LuZrCN (R3m, rhombohedral) by r²SCAN -> heat of formation -1.4 eV atom⁻¹
silver zinc indium selenide (AgZn2InSe4) (I-4, tetragonal) by r2SCAN+rVV10 -> heat of formation -0.7 eV atom⁻¹
LiBe4H5(BH4)4 (P4/nmm, tetragonal) by r²SCAN -> heat of formation -0.2 eV atom⁻¹
bismuth niobium selenide (BiNbSe4) (P2_1/c, monoclinic) by r2SCAN+rVV10 -> heat of formation -0.6 eV atom⁻¹
Mn2SeS (Pmma, orthorhombic) by r²SCAN -> heat of formation -1.0 eV atom⁻¹
lanthanum manganese hafnium oxide (LaMnHfO5) (P2_1/c, monoclinic) by r2SCAN+U -> heat of formation -3.2 eV atom⁻¹
MgRu3Sb3 (P2/m) by r2SCAN+rVV10 -> heat of formation -0.2 eV atom⁻¹
indium tungsten nitride (In2WN2) (R-3m, rhombohedral) by r²SCAN -> heat of formation -0.2 eV atom⁻¹
vanadium palladium copper phosphide (VPdCuP2) (P2_1/m, monoclinic) by r2SCAN+rVV10 -> heat of formation -0.5 eV atom⁻¹
MnFeRuO6 (Pmn21) by r2SCAN+U -> heat of formation -1.5 eV atom⁻¹
cadmium zinc oxide (Cd2Zn3O5) (Cmc2_1, orthorhombic) by r²SCAN -> heat of formation -1.5 eV atom⁻¹
RbPO3 (P212121) by r²SCAN -> heat of formation -2.4 eV atom⁻¹; vs experiment: RbPO3 (P21/c): formation enthalpy = -1237 kJ/mol (298.15 K, National Bureau of Standards evaluation of decomposition pressures)
Fe2CoGe (F-43m) by r²SCAN -> heat of formation -0.1 eV atom⁻¹
copper cobalt selenide (CuCoSe2) (R3m, rhombohedral) by r2SCAN+rVV10 -> heat of formation -0.2 eV atom⁻¹
calcium molybdenum phosphide (CaMo3P) (P-3m1, trigonal) by r²SCAN -> heat of formation -0.4 eV atom⁻¹
B19 nitinol by r²SCAN -> heat of formation -0.4 eV atom⁻¹; vs experiment: TiNi (CsCl type, Pm-3m): formation enthalpy = -15.9 kcal/mol, or -0.345 eV/atom (298 K)
copper indium telluride (CuIn3Te5) (P2_1, monoclinic) by r2SCAN+rVV10 -> heat of formation -0.4 eV atom⁻¹
spinel cobalt chromite by r²SCAN -> heat of formation -2.1 eV atom⁻¹; vs experiment: formation enthalpy = -1432.2 kJ/mol (spinel, 298 K)
magnesium beryllium phosphide (MgBe2P2) (P-3m1, trigonal) by r²SCAN -> heat of formation -0.6 eV atom⁻¹
manganese disilicide (Cmce, orthorhombic) by r²SCAN -> heat of formation -0.2 eV atom⁻¹
Cs4MgTl4Sn8 intermetallic (C2/m, monoclinic), spin-restricted by r²SCAN -> heat of formation -0.2 eV atom⁻¹
titanium gallium carbide (Ti3GaC) (Cmcm, orthorhombic) by r²SCAN -> heat of formation -0.8 eV atom⁻¹
WMnCo2 (P21/m) by r²SCAN -> heat of formation 0.1 eV atom⁻¹
La2CoNi9 intermetallic (Immm, orthorhombic) by r²SCAN -> heat of formation -0.2 eV atom⁻¹
MnCo2CuInSi (Pmmn) by r²SCAN -> heat of formation -0.3 eV atom⁻¹
Co4NiIr5 intermetallic (Amm2, orthorhombic) by r²SCAN -> heat of formation 0.0 eV atom⁻¹
hafnium niobium oxide (HfNb2O5) (P-1, triclinic) by r²SCAN -> heat of formation -3.0 eV atom⁻¹
Fe18O27·2H2O (C2, monoclinic) by r2SCAN+U+rVV10 -> heat of formation -1.6 eV atom⁻¹
hexagonal perovskite Ba5Ta4O15 by HSE -> heat of formation -3.1 eV atom⁻¹
TiCo5Bi intermetallic (P4/mmm, tetragonal) by r²SCAN -> heat of formation 0.1 eV atom⁻¹
MnTi2F9 (P-3m1) by r²SCAN -> heat of formation -3.5 eV atom⁻¹
dysprosium titanium germanide (DyTiGe3) (P6_3/mmc, hexagonal) by r²SCAN -> heat of formation -0.6 eV atom⁻¹